First-principles data

We ran r2SCAN on La4PAsSb2 (P2/m) (-1% uniaxial strain along [001]) and found that its lattice constant a is 7.777 Å, its lattice constant b is 4.485 Å, its lattice constant c is 7.731 Å, its density is 5.904 g/cm³, its mean distance to the nearest neighbour is 3.124 Å and its shortest distance from As to its first shell of neighbours is 3.104 Å.
When CsCl-type FeCo is calculated with r2SCAN, the lattice constant a is 2.838 Å, the density is 8.339 g/cm³, the mean distance to the nearest neighbour is 2.458 Å, the shortest distance from Fe to its first shell of neighbours is 2.458 Å and the longest distance from Fe to its first shell of neighbours is 2.458 Å. As measured, it has a = 2.86 Å (wairauite) and a density of 8.23 g/cm³ (wairauite, calculated from X-ray cell).
We ran r2SCAN on rhombohedral AuMg<sub>2</sub>Ba (R3m) and found that its lattice constant a is 4.842 Å, its lattice constant c is 17.88 Å, its density is 5.255 g/cm³ and its mean distance to the nearest neighbour is 2.963 Å.
We ran PBEsol on trigonal CoFe<sub>2</sub> (P-3m1) and found that its lattice constant a is 3.966 Å, its lattice constant c is 4.852 Å, its density is 8.575 g/cm³ and its mean distance to the nearest neighbour is 2.424 Å.
We ran HSE06 on cubic HgKCsTe (F-43m) and found that its lattice constant a is 8.764 Å, its density is 4.936 g/cm³ and its mean distance to the nearest neighbour is 3.795 Å.
We ran r2SCAN on tetragonal Ba<sub>2</sub>F<sub>2</sub>ClBr (P4mm) and found that its lattice constant a is 4.461 Å, its lattice constant c is 7.366 Å, its density is 4.849 g/cm³ and its mean distance to the nearest neighbour is 2.879 Å.
We ran PBEsol on Mg2CdHgTe4 (Pm) and found that its lattice constant a is 7.830 Å, its lattice constant b is 4.594 Å, its lattice constant c is 7.879 Å, its density is 5.413 g/cm³, its mean distance to the nearest neighbour is 2.802 Å and its β of the conventional cell is 109.3 °.
When CuAu-ordered copper indium sulfide (+3% biaxial strain in the (110) plane) is calculated with HSE06, the lattice constant a is 3.933 Å, the lattice constant c is 5.689 Å, the density is 4.587 g/cm³, the mean distance to the nearest neighbour is 2.397 Å, the shortest distance from In to its first shell of neighbours is 2.491 Å and the longest distance from In to its first shell of neighbours is 2.491 Å. As measured, unstrained CuInS2 (chalcopyrite, I-42d) has a density of 4.75 g/cm³. As measured, unstrained CuInS2 (P-4m2) has a = 3.932, c = 5.498 Å (single crystal, single-crystal X-ray diffraction).